When CrTe2I (space group C2/m, No. 12) is calculated with r2SCAN+rVV10, the atomic volume is 31.3 A^3/atom.

When CsPu2O8 (space group P1) is calculated with r2SCAN, the atomic volume is 19.9 A^3/atom.

When Pb4CrSb3O13 (space group R3m, No. 160) is calculated with r2SCAN+U, the atomic volume is 13.7 A^3/atom.

We ran r2SCAN on Ir5PtAl6 (space group Cmmm, No. 65) and found that its atomic volume is 13.6 A^3/atom.

When InSb4F13 (space group I-4, No. 82) is calculated with r2SCAN, the atomic volume is 16.6 A^3/atom.

When EuPaI6 (space group C2/c) is calculated with r2SCAN+rVV10, the atomic volume is 45.5 A^3/atom.

We ran r2SCAN on La3Au2Zn2Si4 (space group Immm) and found that its atomic volume is 21.1 A^3/atom.

We ran r2SCAN on Hf8Co3Cu (space group C222, No. 21) and found that its atomic volume is 18.1 A^3/atom.

When Cs2LaNp3O12 (space group R-3m, No. 166) is calculated with r2SCAN, the atomic volume is 19.3 A^3/atom.

We ran r2SCAN on Pd5Al2Si (space group Pbam, No. 55) and found that its atomic volume is 14.2 A^3/atom.

When C13H10N2O4 (space group P21) is calculated with r2SCAN+rVV10, the atomic volume is 9.5 A^3/atom.

We ran r2SCAN on SbP3O9 (space group C2221, No. 20) and found that its atomic volume is 13.3 A^3/atom.

When Ca2MgNi2 (space group Immm) is calculated with r2SCAN, the atomic volume is 20.9 A^3/atom.

When VCoAs (space group P-62m, No. 189) is calculated with r2SCAN, the atomic volume is 13.0 A^3/atom.

When C12H11BrO4 (space group P-1, No. 2) is calculated with r2SCAN+rVV10, the atomic volume is 9.6 A^3/atom.

When KCuPaS4 (space group P21/m, No. 11) is calculated with r2SCAN, the atomic volume is 22.6 A^3/atom.

In experiments on Li3Ga2 (R-3m), the volume is 15.30 Å³/atom (diffraction). We ran r2SCAN on Li3Ga2 (space group R-3m, No. 166) and found that its atomic volume is 14.9 A^3/atom.

We ran r2SCAN on La5CoAg (space group C2/c, No. 15) and found that its atomic volume is 30.4 A^3/atom.

When Rb2AmO4 (space group I4/mmm, No. 139) is calculated with r2SCAN, the atomic volume is 18.6 A^3/atom.

When Sr4Pd2Ga3 (space group C2/m, No. 12) is calculated with r2SCAN, the atomic volume is 27.5 A^3/atom.

We ran r2SCAN on PdIn3 (space group Cmcm, No. 63) and found that its atomic volume is 21.7 A^3/atom.

We ran r2SCAN on NaAcTe2O8 (space group I-4) and found that its atomic volume is 14.8 A^3/atom.

When Sr2AgIn3Sn4 (space group P-4m2, No. 115) is calculated with r2SCAN, the atomic volume is 29.5 A^3/atom.

When Ca3Ni2As4 (space group C2/m) is calculated with r2SCAN, the atomic volume is 20.2 A^3/atom.

We ran r2SCAN on Sr2NiZn6 (space group P-3m1, No. 164) and found that its atomic volume is 19.6 A^3/atom.

When Ca(O2)Br (space group C2/m, No. 12) is calculated with r2SCAN, the atomic volume is 19.7 A^3/atom.

When CeFeGeH2 (space group P63/mmc, No. 194) is calculated with r2SCAN, the atomic volume is 13.1 A^3/atom.

When Pd6PtGa2 (space group Fmmm, No. 69) is calculated with r2SCAN, the atomic volume is 14.8 A^3/atom.

We ran r2SCAN+rVV10 on CaLaBi (space group I4/mmm, No. 139) and found that its atomic volume is 32.8 A^3/atom.

We ran r2SCAN on Ta2MnFe (space group P4/mmm) and found that its atomic volume is 14.2 A^3/atom.

We ran r2SCAN on RbTlZnF6 (space group P312, No. 149) and found that its atomic volume is 18.4 A^3/atom.

Measurements on Sr2CoWO6 (P21/c) find a volume of 12.39 Å³/atom (diffraction). When Sr2CoWO6 (strontium cobalt tungstate) (space group C2/m, No. 12) is calculated with r2SCAN+U, the atomic volume is 12.5 A^3/atom.